DFT results

PET-MAD-S 1.6 (machine-learned potential) run on MgCuO₂ (No. 141), neutral hydrogen in an interstitial position (Hᵢ), supercell size: 32 atoms, reference: pure elements finished: formation energy = 0.2 eV
PET-OMAD-S (machine-learned potential) run on B20 rhodium germanide finished: formation energy = -0.6 eV per atom [experiment: RhGe (Pnma): formation enthalpy -110 kJ/mol, or -0.59 eV per atom (by direct synthesis calorimetry)]
PBEsol run on TiAl (C2/m), (001) surface, 13.0 Å film finished: density of states within about 0.2 eV of the Fermi level = 0.867 states/eV per atom
PBE0 run on YNbO₄ (yttrium niobate) (No. 13), neutral yttrium antisite on the niobium site (YNb), cell size N_atoms = 24 finished: computed widest gap near the Fermi level = 4.857 eV, computed gap between filled and empty levels = 0.910 eV [experiment: YNbO4 (C2/c): optical gap 4.4 eV (at an unstated temperature, from Tauc plots of transmittance, on a single crystal)]
PBE0 run on hexagonal WSi2 (P6422) finished: computed band gap = 1.1 eV [experiment: WSi2 (hexagonal, P6222): band gap 0.4 eV (film, thermal gap from intrinsic region above 800 K, metastable phase, sheet resistivity vs temperature)]
LDA run on FeS (P4/nmm), sheet, 2 layers (remark: doubtful) finished: work function = 4.8 eV
LDA run on Pb2SSe (R-3m), neutral Pb vacancy, 28-atom cell finished: computed widest gap near the Fermi level = 0.573 eV, computed gap between filled and empty levels = 0.000 eV [experiment: undoped PbS0.5Se0.5 (alloy, Fm-3m): band gap 0.33 eV (300 K)]
PBEsol run on NiIr (No. 123) finished: resistivity times mean free path, ρλ (along c) = 5.276 10⁻¹⁶ Ω m²
PBEsol run on W₆RhPt (No. 123), substitutional gold impurity at the platinum site (AuPt), sublattice concentration 1/4 finished: substitution energy = 1.2 eV
PET-OMat-S+D3(BJ) (machine-learned potential) run on Sn2GeSi (R3m) finished: formation energy = 0.1 eV per atom
EAM (force field) run on CoAg (No. 194) finished: bulk modulus = 149 GPa
r2SCAN run on W₂C (ditungsten carbide) (No. 60), (010) surface, slab thickness = 9.1 Å finished: density of states within about 0.2 eV of the Fermi level = 0.485 states/eV per atom
PBE+D3 run on wurtzite magnesium telluride, substitutional iodine impurity at the tellurium site (ITe), -0.5% (0001) epitaxial strain, dopant fraction 1/18 (remark: doubtful: it includes the strain energy of another functional's geometry) finished: substitution energy = 1.4 eV
r2SCAN+D3(BJ) run on LaYO2I2 (Imma) (remark: doubtful) finished: mean electron effective mass = 1.23 electron masses
MACE-MPA-0 (machine-learned potential) run on MoWO5 (Pm) finished: volume = 14 Å³ per atom
PET-OMAD-S (machine-learned potential) run on body-centered cubic niobium(110) slab, slab thickness = 13.8 Å finished: surface energy = 2.1 J/m² [experiment: Nb (Im-3m): mean surface energy 2.1 J/m² (high temperature, printed temperature unit doubtful)]
r2SCAN run on SnGe3 (P63mc) finished: lattice constant a = 4.179 Å, lattice constant c = 13.69 Å
MACE-MPA-0+D3(BJ) (machine-learned potential) run on InSb2Se4Br (C2/m), sheet, 1 layer finished: cleavage energy = 0.4 J/m²
PBE run on Pb₂SnS₂Se(010) slab (No. 8), slab thickness = 4.3 Å finished: mean distance to the nearest neighbour = 2.715 Å, distance between the film's outermost nuclei = 2.174 Å, shortest distance between two atoms = 2.641 Å
LDA run on Mo₂SeTe₃ (No. 156), substitutional sulfur impurity at the selenium site (SSe), sublattice concentration 1/4 (remark: doubtful: it includes the strain energy of another functional's geometry) finished: substitution energy = -0.6 eV
mBJ run on InGe₂NbO₈ (No. 119) finished: mean electron effective mass = 2.44 electron masses
GFN1-xTB (tight binding) run on Nb₂Mo₂Se₃S₃ (No. 6) finished: bulk modulus = 65 GPa
PBE run on MnFe₂CoNi₂ (No. 10) finished: shortest distance between two atoms = 2.447 Å
LDA run on In3Al2P4As (R3m), (11-20) surface, 8.1 Å film finished: computed smallest direct gap = 1.514 eV
PBE+D3(BJ) run on SnPt₂S₆ (No. 164), neutral sulfur-site vacancy (VS) (site 3 of 3), cell size N_atoms = 36 finished: mean outward shift of the defect site's first shell of neighbours = 0.009 Å, largest shift of a host atom = 0.086 Å
PBEsol run on alpha-tin selenide, two-dimensional crystal, 1 layer thick finished: computed smallest direct gap = 0.976 eV [experiment: bulk SnSe (orthorhombic layered Pmcn, Pnma): smallest direct gap 1.05 eV (300 K, polarised white-light reflection/transmission)]
PBE run on L10 CuNi (P4/mmm), Pd substituting for Ni, 1 in 16 (remark: doubtful: it includes the strain energy of another functional's geometry) finished: substitution energy = -0.1 eV
PBE run on Ru9Hg3B2C (P-3m1) finished: computed band gap = 0.0 eV
r2SCAN run on Ba4SiGe3O12 (P1) finished: hole mass (harmonic mean over directions) = 3.901 m_e
SevenNet-0 (machine-learned potential) run on quartz-type germanium dioxide finished: formation energy = -1.7 eV per atom [experiment: formation enthalpy -132.2 kcal/mol, or -1.911 eV/atom (hexagonal, 298 K)]
PBEsol run on Na₂PtH₆ (No. 225) finished: formation energy = -0.4 eV per atom
AM05 run on Sb₃In₂(10-11) slab (No. 164), slab thickness = 14.3 Å finished: density of states within about 0.2 eV of the Fermi level = 0.319 states/eV per atom